DFT results

GGA-PBEsol gives a (100) slab of tetragonal BaFe<sub>2</sub>As<sub>2</sub> (11.7 Å thick) (remark: doubtful) a mean nearest-neighbour distance of 2.473 Å, an extent of the slab's atomic coordinates along the surface normal of 9.962 Å and a min. internuclear distance of 2.225 Å.
PBEsol+D3(BJ) predicts that a (100) slab of ordered Sn<sub>0.5</sub>Ge<sub>0.5</sub>O<sub>2</sub> in #31 (4.6 Å thick) (remark: doubtful: it includes the strain energy of another functional's geometry) has a surface energy γ of 2.2 J m-2.
PBE+D3(BJ) predicts that ordered Sn<sub>0.5</sub>Ge<sub>0.25</sub>Si<sub>0.25</sub> in #25 has an enthalpy of formation of 0.1 eV atom⁻¹.
r²SCAN gives Y4Bi3Sb in Pm-3m an average volume per atom of 31 Å³/atom.
GGA-PBEsol predicts that a (11-20) slab of CdInAlO<sub>4</sub> (cadmium indium aluminum oxide) in #160 (8.4 Å thick) (remark: doubtful: it includes the strain energy of another functional's geometry) has a surface energy γ of 1.0 J m-2.
GGA-PBEsol predicts that a (001) slab of rock-salt TiN (6.3 Å thick) has a surface energy γ of 1.5 J m-2.
GGA-PBEsol predicts that a slab model of the (001) surface of HfC (hafnium carbide) (around 12 angstroms thick, outermost hafnium swapped out for vanadium) (remark: doubtful) has a density of states N(E) averaged over approximately E<sub>F</sub> ± 0.2 eV of 0.241 states/eV per atom.
PBE+D3(BJ) predicts that a nanosheet of ordered Sn<sub>0.5</sub>Ge<sub>0.5</sub>S<sub>2</sub> in #10 (thickness 1 layer) has an enthalpy of formation of -0.3 eV atom⁻¹.
Experimentally, GaAs (F-43m) has a volume of 22.59 Å³/atom (diffraction). optB88-vdW predicts that zinc-blende GaAs has an average volume per atom of 24 Å³/atom.
LDA predicts that Mg<sub>2</sub>CdPbF<sub>8</sub> (magnesium cadmium lead fluoride) in #139 (remark: doubtful: the cell and its end members may not have kept one structure) has an E<sub>mix</sub> (ref. MgCdF<sub>4</sub> and MgPbF<sub>4</sub>, both P4/mmm) of 14.18 meV atom⁻¹.
GGA-PBEsol predicts that a (110) slab of tetragonal AgGaS<sub>2</sub> (10.0 Å thick) has an E<sub>vac</sub> − E<sub>CBM</sub> of 4.3 eV.
PBE+D3 gives ordered Cs<sub>0.5</sub>K<sub>0.5</sub>Na<sub>4</sub>Ba in #156 a density of states N(E) averaged over approximately E<sub>F</sub> ± 0.4 eV of 0.749 states/eV per atom.
r²SCAN predicts that a (100) slab of MgCd<sub>2</sub>S<sub>3</sub> (magnesium cadmium sulfide) in #31 (6.1 Å thick) has an ionization potential of 6.3 eV.
GGA-PBEsol gives a (010) slab of TiVO<sub>4</sub> (titanium vanadium oxide) in #65 (9.8 Å thick) an E<sub>vac</sub> − E<sub>F</sub> of 5.3 eV.
Experimentally, SiO2 (P3221) has a volume of 12.56 Å³/atom (diffraction). MACE-MPA-0 (machine-learned potential) predicts that α-quartz SiO<sub>2</sub> has an average volume per atom of 13 Å³/atom.
LDA predicts that a (10-11) slab of GaAlO<sub>3</sub> (gallium aluminum oxide) in #148 (4.1 Å thick) (remark: doubtful: it includes the strain energy of another functional's geometry) has a surface energy γ of 1.6 J m-2.
PBE+D3(BJ) predicts that a sheet of Ti3SnSe8 in P-3m1 (1 layer) (remark: doubtful) has a density of states N(E) averaged over approximately E<sub>F</sub> ± 0.2 eV of 0.221 states/eV per atom.
r2SCAN+D3(BJ) predicts that a neutral missing tin atom (VSn) in HfSnPtSe<sub>6</sub> (hafnium tin platinum selenide) in #156 (36 atoms/cell) has a mean radial shift ⟨Δr⟩ of the defect's first neighbours (negative if inward) of -0.009 Å and a maximum host-atom displacement of 0.268 Å.
RPBE gives a neutral Si interstitial in Ge9Si in Cm (30-atom cell, Si-rich) (remark: doubtful: it includes the strain energy of another functional's geometry) a defect formation enthalpy ΔH<sub>f</sub> of 3.9 eV.
GGA-PBEsol predicts that LaScAl<sub>2</sub>O<sub>6</sub> (lanthanum scandium aluminum oxide) in #44 has an average volume per atom of 10 Å³/atom.
vdW-DF-C09 gives ordered Cs<sub>0.25</sub>Rb<sub>0.75</sub>BaI<sub>3</sub> in #6 (remark: doubtful: it includes the strain energy of another functional's geometry) an E<sub>mix</sub> (ref. CsBaI<sub>3</sub> and RbBaI<sub>3</sub>, both Pnma) of 0.429 meV atom⁻¹.
GGA-PBE gives the (110) surface of NiCu2 in C2/m (9.9 Å film) (remark: doubtful) a density of states N(E) averaged over approximately E<sub>F</sub> ± 0.2 eV of 0.679 states/eV per atom.
GGA-PBE predicts that a (11-20) slab of gamma-MoC (8.7 Å thick) has a mean nearest-neighbour distance of 2.128 Å, an extent of the slab's atomic coordinates along the surface normal of 7.101 Å and a min. internuclear distance of 2.029 Å.
LDA predicts that a nanosheet of WSSe in #164 (2 ML) has an E<sub>vac</sub> − E<sub>CBM</sub> of 3.4 eV.
r²SCAN gives Zn2SnSiO6 in Cm (remark: doubtful: it includes the strain energy of another functional's geometry) an E<sub>mix</sub> (ref. ZnSnO<sub>3</sub> and ZnSiO<sub>3</sub>, both C2/m) of 71.96 meV atom⁻¹.
PBE+D3(BJ) gives a nanosheet of MgSn<sub>5</sub>O<sub>6</sub> (magnesium tin oxide) in #6 (2 ML) (remark: doubtful) an E<sub>vac</sub> − E<sub>CBM</sub> of 2.9 eV.
MACE-MPA-0+D3(BJ) (machine-learned potential) gives a neutral H interstitial in Zn6S3SeTe2 in Pmm2 (24-atom cell, from the pure elements) a defect formation enthalpy ΔH<sub>f</sub> of 1.4 eV.
LDA predicts that a (110) slab of zinc-blende AlP in #216 (9.7 Å thick) has an ionization potential of 5.8 eV.
r²SCAN predicts that ordered Sn<sub>0.5</sub>Ge<sub>0.5</sub>HfO<sub>4</sub> in #3 has an enthalpy of formation of -2.8 eV atom⁻¹.
r²SCAN predicts that substitutional gallium on the silicon site (GaSi) (site 1 of 2) in Sr<sub>3</sub>LaSi<sub>8</sub> (strontium lanthanum silicide) in #155 (1 out of 16) has a density of states N(E) averaged over approximately E<sub>F</sub> ± 0.4 eV of 0.263 states/eV per atom.
GGA-PBE gives a (11-20) slab of In<sub>2</sub>NP in #156 (5.8 Å thick) a mean nearest-neighbour distance of 2.237 Å, an extent of the slab's atomic coordinates along the surface normal of 4.717 Å and a min. internuclear distance of 2.090 Å.
PBE+D3(BJ) gives a (100) slab of ordered Ga<sub>0.2</sub>Al<sub>0.8</sub>Sb in #44 (6.5 Å thick) (remark: doubtful: it includes the strain energy of another functional's geometry) a surface energy γ of 0.8 J m-2.